Simulation summary

| formula | symmetry | method | volume [Å³ per atom] | measured |
|---|---|---|---|---|
| HfPbSe₃ | Pnma | r2SCAN+rVV10 | 26.7 | - |
| AlCuSeS | I2₁2₁2₁ | r2SCAN+rVV10 | 19.7 | - |
| ScGaO3 | P63cm | r²SCAN | 10.9 | - |
| antiperovskite SnHo₃C | - | GGA-PBEsol | 22.1 | - |
| molybdomenite (PbSeO₃) | - | r²SCAN | 16.0 | volume 16.00 Å³/atom (diffraction) |
| Mg₂AlO₆P | C2/m | r²SCAN | 9.8 | - |
| Rh₂CsB₂ | I4/mmm | r2SCAN+rVV10 | 20.0 | - |
| 2Ha-TaSe₂ | - | r2SCAN+rVV10 | 22.3 | volume 21.58 Å³/atom (diffraction) |
| BeCdF₄ | I4₁/amd | r²SCAN | 11.8 | - |
| double perovskite InBa₂SbO₆ | - | r²SCAN | 14.2 | - |
| Ni₂ErSi₂ | P4/nmm | r²SCAN | 14.4 | Ni2ErSi2 (I4/mmm): volume 14.84 Å³/atom (295 K, diffraction) |
| PdLiH | P4/mmm | r²SCAN | 10.1 | - |
| α-VNaO₃ | - | r²SCAN | 13.8 | VNaO3 (Cc): volume 13.74 Å³/atom (diffraction) |
| LiB₄O₂N₃ | Fmm2 | r2SCAN+rVV10 | 9.7 | - |
| kyawthuite (BiSbO₄) | - | r2SCAN+rVV10 | 12.9 | volume 12.86 Å³/atom (293 K, diffraction) |
| Ni₂SmGe₂ | I4/mmm | r²SCAN | 16.3 | - |
| InLuI₄ | C2/m | r2SCAN+rVV10 | 41.3 | - |
| NaTe2O4Cl | P4/mmm | r2SCAN+rVV10 | 14.8 | - |
| Dy₅Na₃Cl₁₈ | P3 | r²SCAN | 22.8 | - |
| IrLaGe | I4₁md | r2SCAN+rVV10 | 22.4 | - |
| Nb₃Mg₂Si₃ | P6₃/mcm | GGA-PBE | 16.4 | - |
| Li5Pd8Bi3 | Pm-3m | r2SCAN+rVV10 | 15.8 | - |
| CaSi | Pnma | r²SCAN | 23.7 | CaSi (Cmcm): volume 24.22 Å³/atom (diffraction) |
| TiSc₃GeAs₃ | Pm3̄m | r2SCAN+rVV10 | 19.5 | - |